cubic SrFeO3: theory against experiment

Net moment. Calculations give 0.8 μB/atom with PBE+U and 0.712 μB/atom with BEEF-vdW. Measurements give 0.7 μB (saturation moment per atom, in a saturating field, 4 K, pulsed-field magnetization along [111]).

Density. Calculations give 5.41 g/cm³ with PBE+U and 5.51 g/cm³ with BEEF-vdW. In the lab it is 5.488 g/cm³ (perovskite, from unit-cell volume).